Simulation summary

| formula | space group | system | measured | method | cell volume per atom [Å3/atom] |
|---|---|---|---|---|---|
| lanthanum cobalt germanide LaCo2Ge2 | I4/mmm | - | - | r2SCAN+rVV10 | 16.8 |
| La2Ge2Se | R-3m | under 8 GPa pressure | - | LDA | 22.5 |
| HfAsP | P4/nmm | - | - | PET-MAD-S 1.6 (machine-learned potential) | 17.4 |
| La4Au3Ge | Pmm2 | - | - | HISS | 28.1 |
| Al3NP2 | P3m1 | - | - | r²SCAN | 16.8 |
| Y2Ti2GeSi | P4mm | - | - | r²SCAN | 20.8 |
| Rb3SbF6 | R3 | - | - | optB86b-vdW | 20.6 |
| inverse perovskite Ti3InN | - | - | - | vdW-DF3-opt1 | 14.4 |
| Hf3BN2 | Immm | -2.25% biaxial strain in the (001) plane | - | PBEsol | 11.7 |
| scandium yttrium gallium nitride Sc2YGaN4 | C2/m | - | - | vdW-DF3-opt2 | 11.8 |
| zinc-blende ZnSe | F-43m | - | volume 22.55 Å³/atom (diffraction) | r²SCAN | 22.7 |
| B2NAs | P-4m2 | - | - | PBEsol | 9.5 |
| sodium potassium thallium bromide NaK2TlBr4 | Cmmm | - | - | LDA | 31.0 |
| KCaBN2 | I-4m2 | - | - | PET-MAD-S 1.6 (machine-learned potential) | 20.6 |
| Ca3SbIBr2 | P4/mmm | - | - | r²SCAN | 34.0 |
| PbCO2Cl | C2/m | - | - | PBEsol | 16.1 |